Crystal; Symmetry; System; Method; Remark; Result; measured
Ba₂CuZn; #194; (101̄0) surface, film thickness 3.9 Å; HSE06; -; calculated energy band gap 0.00 eV; -
LaSc₂Al₃; -; (110)-cut slab, around 12 Å in thickness, indices relative to the ordered structure's axes, outermost Al exchanged for Zn; r2SCAN; -; D(E) averaged from about 0.2 eV below to about 0.2 eV above EF 0.699 states/eV per atom; -
Si₂Se; -; neutral Si_Se in a sheet, 24-atom supercell; PBEsol; -; electron affinity (EA) 4.69 eV; -
RuAgCu2; P3m1; -; PET-OMat-S (machine-learned potential); -; min. optical phonon freq. at Γ (imag. as negative) 59.52 1/cm; -
Sc₂₀TaGe₁₁; #38; -; LAK; -; D(E) averaged from about 0.4 eV below to about 0.4 eV above EF 0.614 states/eV per atom; -
In₇Sn₃; #186; -; HSE06; -; D(E) averaged from about 0.4 eV below to about 0.4 eV above EF 0.468 states/eV per atom; -
CdTe; Pbca; (010) surface, 13.8 Å film; HLE17; -; electron affinity (EA) 4.75 eV; CdTe (F-43m): electron affinity 4.28 eV
NbO₂; #2; (0 1 0) surface, film thickness 8.6 Å; HSE06; doubtful; calculated Eg^dir 0.841 eV; -